Q: What does the study of doping limits (r²SCAN, against HSE06's band edges) give for Bi₆Al₅IrTe₆O₃₆ in P321, #150?
A: The p-type pinning energy relative to the VBM is 0.40 eV and the n-type Fermi-level limit below E_C is 1.39 eV.

Task: estimate the DFT (r2SCAN) result for an isolated Cu solute atom in α-WB.
Answer: copper heat of solution 1.22 eV, enthalpy of dissolution per Cu atom at saturation 1.22 eV, Cu solute misfit volume ΔV -1.8 Å³ and heat of solution at saturation minus that from the element 0.00 eV

Q: What does hybrid DFT (HSE06) give for LiBiO2(OH)2 in P21/c?
A: The calculated VBM–CBM gap is 2.2 eV.

Q: What does DFT (r2SCAN) give for K₂SnO₂ in P2₁2₁2₁, #19?
A: The atomic volume is 22 Å³/atom.

Q: What does DFT (r2SCAN) give for CoPdN in P4/mmm?
A: The site magnetic moment (max.) is 1.27 Bohr magnetons, the magnetisation μ_0M is 0.00 T, the modulus of the electron spin polarization P(E_F) is 0.00 % and the E(lowest non-FM order) − E(FM) is -36 meV per magnetic atom.

Task: estimate the r²SCAN+rVV10 result for NbSe₂ in Pm, #6.
Answer: atomic volume 27 Å³/atom
Experimentally, NbSe2 (P-6m2) has a volume of 21.56 Å³/atom (diffraction).

Q: What does DFT (r2SCAN) give for a Ti₅Os₈Ge₃(2 1 0) slab in Pm3̄m, #221?
A: The specific surface energy is 3.1 J/m².

Task: estimate the DFT (r2SCAN) result for ZrAu₄Al₂ in I4/mmm, #139 (remark: the magnetic order is undecided).
Answer: net magnetization 0.0 μ_B/atom

Task: estimate the DFT (r2SCAN) result for GaTaO₄ in Pbcn, #60.
Answer: net magnetization 0.0 μ_B/atom

Q: What does r²SCAN+D4 give for TiMoTe₄ in C2/m, #12?
A: The net magnetization is 0.0 μ_B/atom.

Task: estimate the DFT (r2SCAN) result for BaNiC₂ in P4/mmm, #123 (non-spin-polarized).
Answer: atomic volume 21 Å³/atom

Task: estimate the DFT (r2SCAN) result for V₂Mo₄N₇ in P6₃/mcm, #193.
Answer: density 7.53 g/cm³, formation energy ΔE_cp relative to the most competing phases 105 meV per atom, cohesive energy 5.74 eV/atom and DOS at E_F 0.18 per eV per atom

Task: estimate the r²SCAN+rVV10, without spin-orbit coupling, at 300 K result for NaGaSe₂ in Pna2₁, #33.
Answer: electron density-of-states effective mass 0.24 m_0 and DOS effective mass m_d* for holes 1.42 m_0

Task: estimate the r²SCAN+rVV10 result for Ac₃BiO in Pm3̄m, #221.
Answer: calculated VBM–CBM gap 0.0 eV

Q: What does band alignment (HSE06, as a correction to r²SCAN+rVV10) give for a (NH₄)₂ThW₆(HS₃)₂(S₂)₄S₂Cl₁₂(1 0 1̄) slab in P1̄, #2 (against: water) (remark: about 0.8 eV less on a face of like energy)?
A: The height of the HSE06 conduction band edge above the water reduction level at pH 7 is 1.15 eV.

Task: estimate the DFT (r2SCAN) result for BaBe₃O₄ in P6̄2c, #190.
Answer: density 4.39 g/cm³, formation energy ΔE_cp relative to the most competing phases 9 meV per atom and cohesive energy 6.04 eV/atom

Task: estimate the DFT (r2SCAN) result for PbAs2O6 in C2/c.
Answer: density 5.21 g/cm³, formation energy ΔE_cp relative to the most competing phases 72 meV per atom and cohesive energy 4.17 eV/atom
Experimentally, PbAs2O6 (P-31m) has a density of 6.42 g/cm³ (288 K, specific gravity 15/15 C, crystalline salt).

Task: estimate the hybrid DFT (HSE06) result for SrPdF₆ in R3̄, #148.
Answer: calculated E_g^dir 4.56 eV

Q: What does r²SCANh give for Zn₃Be₈GaTe₁₂ in P1, #1?
A: The calculated band gap in the presence of spin-orbit coupling is 1.47 eV, the density is 5.24 g/cm³ and the formation energy ΔE_cp relative to the most competing phases is 59 meV per atom.

Q: What does r²SCAN+U give for Na2V(PO4)2 in P-3?
A: The modulus of rigidity is 35 GPa and the E is 89 GPa.

Q: What does RPBE give for a MgNi₂₆Pd₂In₈Ga₃N₈(0 0 1) slab in Pm, #6 (remark: on the MgNi2In3 side of (001), C next to Ni, O to In, Mg and Ni)?
A: The E_ads(dissociated CO₂, adjacent fragments, RPBE) is -0.18 eV.

Task: estimate the DFT (r2SCAN) result for La3GdW6O23S in P1 (remark: the magnetic order is undecided).
Answer: net magnetization 0.2 μ_B/atom

Task: estimate the DFT (r2SCAN) result for Co₁₆Al₁₄SiB in Cm, #8.
Answer: modulus of rigidity 119 GPa and E 296 GPa

Q: What does r²SCAN+rVV10 give for TaNb₂Sn in P4/nmm, #129?
A: The modulus of rigidity is 46 GPa and the E is 125 GPa.